Simulation summary

Formula & Symmetry & Case & Functional & Remark & Result & observed \\
\hline
Sr2SnO4 & P42/ncm & - & HSE06 & - & calculated width of the largest electronic gap close to E$_F$ 4.641 eV; calculated gap between the highest occupied and lowest unoccupied levels 4.641 eV & Sr2SnO4 (Cmce): optical gap 4.6 eV (roughly, at an unstated temperature, by optical absorption) \\
AcZn2PN4 & I-42m & neutral P-on-Zn antisite, 32-atom cell & HSE06 & - & calculated width of the largest electronic gap close to E$_F$ 1.442 eV; calculated gap between the highest occupied and lowest unoccupied levels 1.442 eV; total spin magnetic moment of the cell 1 Bohr magnetons; largest atomic spin magnetic moment 0.267 Bohr magnetons & - \\
HgZn$_7$S$_7$Te & Pm, monoclinic & point defect Cl$_{S}$ (site 4 of 7), 14.3% Cl-doped & MS-PBEl & - & calculated width of the largest electronic gap close to E$_F$ 0.510 eV; calculated gap between the highest occupied and lowest unoccupied levels 0.000 eV & - \\
BiAlNi₂Ti₂ & I4̄2d & Ta_Ti center, 1 in 8 & optB88-vdW & - & calculated width of the largest electronic gap close to E$_F$ 0.519 eV; calculated gap between the highest occupied and lowest unoccupied levels 0.000 eV & - \\
In$_5$Ga$_3$Te$_2$Se$_6$ & P3m1, trigonal & point defect As$_{Te}$ (next to 3 In), site fraction 1/6 & HSE06+D3(BJ) & - & calculated width of the largest electronic gap close to E$_F$ 0.729 eV; calculated gap between the highest occupied and lowest unoccupied levels 0.000 eV & - \\
Al$_2$GeSe & I$\bar{4}$2d, tetragonal & point defect S$_{Se}$, site fraction 1/10 & PBE0 & - & calculated width of the largest electronic gap close to E$_F$ 2.458 eV; calculated gap between the highest occupied and lowest unoccupied levels 2.458 eV & - \\
21R-SiC & R3m & - & DD-PBE0 & - & calculated width of the largest electronic gap close to E$_F$ 2.820 eV; calculated gap between the highest occupied and lowest unoccupied levels 2.820 eV & band gap 2.86 eV (21R, 4.2 K, indirect, exciton gap (exciton binding energy not added)) \\
GeSi$_4$ & I4$_1$/amd, tetragonal & point defect Sn$_{Ge}$, site fraction 1/10 & HSE06 & - & calculated width of the largest electronic gap close to E$_F$ 1.021 eV; calculated gap between the highest occupied and lowest unoccupied levels 1.021 eV & Si0.8Ge0.2 (alloy, amorphous): optical gap 1.62 eV (film, hydrogenated (a-Si1-xGex:H), glow discharge) \\
ZnSiO$_3$ & Pnma, orthorhombic & point defect In$_{Si}$, 25% In-doped & r2SCAN & - & calculated width of the largest electronic gap close to E$_F$ 2.942 eV; calculated gap between the highest occupied and lowest unoccupied levels 0.000 eV & - \\
Mg$_2$Si & Fm$\bar{3}$m, cubic & - & rMGGAC & - & calculated width of the largest electronic gap close to E$_F$ 0.778 eV; calculated gap between the highest occupied and lowest unoccupied levels 0.778 eV & band gap 0.78 eV (optical indirect gap) \\
Hg3ZrSe2Cl6 & P21/c & Cd substituting for Hg (site 1 of 2), 1 in 6 & HSE06+D3(BJ) & - & calculated width of the largest electronic gap close to E$_F$ 3.580 eV; calculated gap between the highest occupied and lowest unoccupied levels 3.580 eV & - \\
Ca$_4$NAsTe & Cmcm, orthorhombic & point defect P$_{As}$, site fraction 1/4 & HSE12 & - & calculated width of the largest electronic gap close to E$_F$ 1.801 eV; calculated gap between the highest occupied and lowest unoccupied levels 1.801 eV & - \\
Bi$_2$FeAlO$_6$ & R$\bar{3}$, rhombohedral & - & PBE0 & not the ground state & calculated width of the largest electronic gap close to E$_F$ 3.369 eV; calculated gap between the highest occupied and lowest unoccupied levels 3.369 eV; largest atomic spin magnetic moment 4.216 Bohr magnetons & - \\
K2SnSeTe & P-1 & - & PBEsol & - & calculated width of the largest electronic gap close to E$_F$ 0.841 eV; calculated gap between the highest occupied and lowest unoccupied levels 0.841 eV & - \\
K₂RbP & Fm3̄m & As_P center, 1 in 8 & DD-r2SCANH & - & calculated width of the largest electronic gap close to E$_F$ 2.298 eV; calculated gap between the highest occupied and lowest unoccupied levels 2.298 eV & - \\
SiO$_2$ & C2, monoclinic & vanadium incorporated on the Si sublattice (site 4 of 4), 25% V-doped & HSE06 & doubtful & calculated width of the largest electronic gap close to E$_F$ 2.805 eV; calculated gap between the highest occupied and lowest unoccupied levels 2.805 eV & undoped SiO2 (amorphous): band gap 9.3 eV (photoconductivity) \\
LiGaI$_4$ & I$\bar{4}$, tetragonal & - & PBEsol & - & calculated width of the largest electronic gap close to E$_F$ 2.533 eV; calculated gap between the highest occupied and lowest unoccupied levels 2.533 eV & - \\
Sn2GeSiO8 & Imm2 & neutral O vacancy (site 1 of 4), 36-atom cell & HSE06 & - & calculated width of the largest electronic gap close to E$_F$ 2.718 eV; calculated gap between the highest occupied and lowest unoccupied levels 2.718 eV & - \\
La$_2$GeBr$_2$ & P$\bar{3}$m1, trigonal & point defect P$_{Ge}$, site fraction 1/7 & HSE06+D3(BJ) & - & calculated width of the largest electronic gap close to E$_F$ 0.590 eV; calculated gap between the highest occupied and lowest unoccupied levels 0.000 eV & - \\
Mg$_2$Cd$_3$S$_3$Se$_2$ & Cm, monoclinic & point defect P$_{S}$ (next to 1 Cd and 3 Mg), site fraction 1/9 & HSE06 & - & calculated width of the largest electronic gap close to E$_F$ 1.042 eV; calculated gap between the highest occupied and lowest unoccupied levels 0.828 eV; total spin magnetic moment of the cell 1 Bohr magnetons; largest atomic spin magnetic moment 0.469 Bohr magnetons & - \\
Fr$_5$CuO$_2$Po & P4/mmm, tetragonal & point defect Cl$_{Po}$, site fraction 1/4 & PBEsol0 & - & calculated width of the largest electronic gap close to E$_F$ 1.015 eV; total spin magnetic moment of the cell 1 Bohr magnetons; largest atomic spin magnetic moment 0.048 Bohr magnetons & - \\
chalcopyrite CuGaS2 & I-42d & Se substituting for S, 1 in 16 & M05 & - & calculated width of the largest electronic gap close to E$_F$ 2.938 eV; calculated gap between the highest occupied and lowest unoccupied levels 2.938 eV & undoped CuGaS2 (chalcopyrite, I-42d): band gap 2.38 eV (298 K) \\
Na2CdSiSe4 & I-4 & - & HSE12s & - & calculated width of the largest electronic gap close to E$_F$ 3.054 eV; calculated gap between the highest occupied and lowest unoccupied levels 3.054 eV & - \\
Sr$_2$ScTaO$_6$ & C2/m, monoclinic & point defect Nb$_{Ta}$, site fraction 1/4 & PBEsol & - & calculated width of the largest electronic gap close to E$_F$ 3.234 eV; calculated gap between the highest occupied and lowest unoccupied levels 3.234 eV & - \\
LaCoH$_6$ & R$\bar{3}$m, rhombohedral & point defect Ba$_{La}$, site fraction 1/4 & r2SCAN & - & calculated width of the largest electronic gap close to E$_F$ 1.536 eV; calculated gap between the highest occupied and lowest unoccupied levels 0.000 eV & - \\
GeAl$_2$O$_4$ & Ama2, orthorhombic & point defect Si$_{Al}$, site fraction 1/12 & r2SCAN & - & calculated width of the largest electronic gap close to E$_F$ 3.071 eV; calculated gap between the highest occupied and lowest unoccupied levels 1.111 eV & - \\
Ge4SSeTe2 & R3m & - & MS1 & - & calculated width of the largest electronic gap close to E$_F$ 0.431 eV; calculated gap between the highest occupied and lowest unoccupied levels 0.431 eV & - \\
cubic perovskite SrSiO$_3$ & - & - & HSE06 & - & calculated width of the largest electronic gap close to E$_F$ 4.849 eV; calculated gap between the highest occupied and lowest unoccupied levels 4.849 eV & - \\
M-type GdTaO$_4$ & C2/c, monoclinic & point defect Na$_{Ta}$, site fraction 1/4 & PBEsol & - & calculated width of the largest electronic gap close to E$_F$ 2.262 eV; calculated gap between the highest occupied and lowest unoccupied levels 0.000 eV & - \\
YSc$_4$In$_3$N$_8$ & Pm, monoclinic & point defect P$_{N}$ (site 5 of 8), site fraction 1/16 & optB88-vdW & - & calculated width of the largest electronic gap close to E$_F$ 0.864 eV; calculated gap between the highest occupied and lowest unoccupied levels 0.864 eV & - \\
Al6NAsSb4 & C2 & neutral N interstitial, 36-atom cell & HSE06 & - & calculated width of the largest electronic gap close to E$_F$ 0.272 eV; calculated gap between the highest occupied and lowest unoccupied levels 0.000 eV & - \\
CaGe2O5 & P-1 & C substituting for O (site 4 of 5), 10% C & r2SCAN0 & - & calculated width of the largest electronic gap close to E$_F$ 4.334 eV; calculated gap between the highest occupied and lowest unoccupied levels 4.334 eV; total spin magnetic moment of the cell 2 Bohr magnetons; largest atomic spin magnetic moment 1.095 Bohr magnetons & - \\